Calculations on a Mg-for-Y substitution in tetragonal yttrium oxyfluoride with the study of a defect (r2SCAN, against HSE06's band edges, with one trapped carrier's self-interaction removed) yield a formation energy of the defect with the Fermi level at mid-gap, under growth conditions that favour it of 0.26 eV.
With DFT-r2SCAN, we obtain for CuZr₂ [I4/mcm] an average energy of a set of vacancies of 1.49 eV.
Calculations on Fe₃Ta₂Ge [P6₃/mmc] with DFT-r2SCAN yield a mass density of 12.22 g/cc, a signed distance to the hull of all other phases (positive above) of -39 meV per atom, a cohesion energy of 5.87 eV atom⁻¹ and a density of states at the Fermi level of 0.88 per eV per atom.
Calculations on Ag₁₇Pt₉Sb [R3m] with DFT-r2SCAN yield a bulk elastic modulus of 143 GPa.
Calculations on In₄CdSb₄Te [P1] with DFT-HSE06 yield a calculated E_g (direct) of 0.51 eV and a calculated band-gap energy (incl. SOC) of 0.28 eV.
With DFT-r2SCAN, we obtain for the neutral Ti vacancy in RuTiGe [Ima2] (Ti-rich growth conditions) a defect formation energy of 2.7 eV.
With DFT-r2SCAN, we obtain for the (10-10) surface of Sc2Co3Ru [P63/mmc] (remark: on (10−10), with the saddle 0.77 eV below the gas) an energy barrier for dissociating gaseous H₂O on the surface (r²SCAN) of 0.00 eV.
With the study of doping limits (r2SCAN, against HSE06's band edges), we obtain for barium orthoarsenate [R3̄m] an n-type Fermi-level limit below E_C of 1.42 eV and a p-type Fermi-level pinning energy above the valence-band maximum of 1.33 eV.
Calculations on cubic Laves phase Zn₂Zr with DFT-r2SCAN yield a magnetic moment of 0.4 μ_B/atom. Experimentally, it has a saturation moment per atom of 0.0567 μB (low temperature).
With r2SCAN+rVV10, we obtain for a (001)-oriented surface of FeBaF₅ [P2₁2₁2₁] (remark: about 1.3 eV more on a face of like energy) a semilocal IP of 6.45 eV and an E_vac − E_CBM (semilocal DFT) of 3.87 eV.
Calculations on Tl₃NaSe₄ [P4/mcc] with r2SCAN+rVV10 yield an average volume per atom of 27 Å3/atom.
Calculations on orthorhombic germanium monosulfide with DFT-HSE06 yield a calculated E_g (direct) of 1.76 eV. Experimentally, it has a smallest direct gap of 1.6 eV (single crystal, room-temperature absorption).